Computed values

1. Cd₄SSe₃ (Pm), +1.6% (001) biaxial strain, out-of-plane dimension fixed: Stillinger-Weber (force field) minimum optical phonon frequency ω_min at the Γ point (imaginary modes negative) 75.60 cm^-1
2. Ga₂CuAgTe₃S (Cm), (001)-plane biaxial strain: -1.5%: HSE theoretical direct gap Eg,dir 0.688 eV
3. PtBaSeO₆ (P312): GGA-PBEsol theoretical Eg 2.01 eV
4. CoTa₂ (I4/mcm): EAM (force field) minimum optical phonon frequency ω_min at the Γ point (imaginary modes negative) 68.21 cm^-1
5. AlW₂Mo₃ (P4/mmm): r²SCAN density of states N(E) averaged over approximately EF ± 0.2 eV 0.947 states/eV per atom, direction-averaged Drude plasma frequency 3.999 eV, unscreened plasma energy in the basal plane 4.500 eV, bare c-axis plasma frequency ωp,c 2.732 eV, direction-averaged resistivity scaling figure of merit (ρ0λ) 11.10 10⁻¹⁶ Ω m², ρ0λ within the basal plane 8.718 10⁻¹⁶ Ω m²
6. BNbO₄ (I-4), keeping the BVO₄ lattice: r²SCAN minimum optical phonon frequency ω_min at the Γ point (imaginary modes negative) 113.2 cm^-1
7. CdYSi (P-62m), keeping the YAgSi lattice: GGA-PBEsol bulk resistivity at room temperature 71.8 μΩ cm
8. Ga₅As₂Sb₃ (R3m): rMS-RPBEl (remark: doubtful: it includes the strain energy of another functional's geometry) E_f -0.19 eV/atom
9. MnP-type tungsten monophosphide (Pnma): HISS density of states N(E) averaged over approximately EF ± 0.2 eV 0.252 states/eV per atom
10. platinum manganese (Pmma): LDA (VWN) net spin moment 0.00 Bohr magnetons per atom
11. TiNb3Pd8 (Immm): GGA-PBEsol incompressibility 210 GPa
12. Al4AsSb3 (Pmm2): PET-OMat-S (machine-learned potential) minimum optical phonon frequency ω_min at the Γ point (imaginary modes negative) 59.38 cm^-1
13. Al₃Rh₂Ti (P4/mmm): HISS density of states N(E) averaged over approximately EF ± 0.2 eV 0.268 states/eV per atom, modulus of rigidity (Hill average) 102.4 GPa, E_VRH 257.3 GPa, c11 336.3 GPa, c12 83.76 GPa, c13 136.2 GPa
14. GeSb₄STe₆ (P-3m1): r2SCAN+rVV10 (remark: doubtful: the gap is so narrow that the bands may be inverted) directionally averaged hole effective mass (harmonic mean) 0.091 mₑ
15. Na₃HF₂ (Immm): r2SCAN+D3(BJ)-ATM theoretical Eg 5.25 eV
16. InAl₃PAsSb₂ (Amm2), keeping the Al₃GaPAsSb₂ lattice: r²SCAN (remark: without LO-TO splitting) highest optical phonon frequency at Γ 412 cm^-1
17. TaHfC₂ (R-3m): r2SCAN-L average volume per atom 11.8 Å³ per atom
18. lithium azide (C2/m): r²SCAN length of lattice vector a 5.510 angstrom, length of lattice vector b 3.277 angstrom, c-axis lattice parameter 4.832 angstrom, D_calc 1.927 g/cm3, average nearest-neighbour interatomic distance 1.425 angstrom, lattice angle β of the conventional cell 104.7 degrees; vs observed: a = 5.627, b = 3.319, c = 4.979 Å (on the paper's own axes), density = 1.83 g/cm³ (monoclinic)
19. Bi2O2Se (I4/mmm): OFR2 theoretical Eg 0.60 eV
20. Rb₃CsC₄N₄ (Fmm2): HSE06+BSE lowest direct exciton binding energy 3.281 eV, lowest bright exciton energy 3.740 eV, BSE refractive index at 589 nm 1.571
21. Ag₂EuSi₂ (I4/mmm): optPBE-vdW (remark: without LO-TO splitting) highest optical phonon frequency at Γ 427 cm^-1
22. TiWSi (I4mm): GGA-PBEsol ρ0λ within the basal plane 17.58 10⁻¹⁶ Ω m², c-axis resistivity–mean free path product 13.58 10⁻¹⁶ Ω m²
23. chalcopyrite SnMgP₂, under uniaxial strain of +2.4% in the [110] direction: DD-RSH-CAM theoretical Eg 2.03 eV
24. HfK₂H₆ (P-62m): WC conduction-band effective mass 1.40 mₑ
25. Al₄CuNi₃ (P4/mmm): SevenNet-0 (machine-learned potential) minimum optical phonon frequency ω_min at the Γ point (imaginary modes negative) 56.18 cm^-1
26. NiWO4 (P2/c), +3% biaxial strain in the (100) plane: r²SCAN (remark: not the ground state) average volume per atom 10.9 Å³ per atom; vs observed: unstrained NiWO4 (P2/c): volume = 10.65 Å³/atom (diffraction)
27. K₂CsI₃ (P-3m1): vdW-DF2 minimum optical phonon frequency ω_min at the Γ point (imaginary modes negative) 39.67 cm^-1
28. Ga₃In₂P₃S₃ (Pmm2): DD-r2SCANH theoretical Eg 2.43 eV
29. Al3P2As (Imm2), +1.5% biaxial strain in the (100) plane, other dimensions held: HSE theoretical Eg 2.11 eV
30. Sn₃HfSSe₇ (P3m1), (0001)-plane biaxial strain: -1.2%: r2SCAN+D3(BJ) out-of-plane strain ε⊥ for the (0001) orientation 0.815 %
31. Pb₅SnSe₆ (P-31m): GFN1-xTB (tight binding) minimum optical phonon frequency ω_min at the Γ point (imaginary modes negative) -31.04 cm^-1
32. KCsH₂ (R3m): HSE θD from elastic constants 184.5 K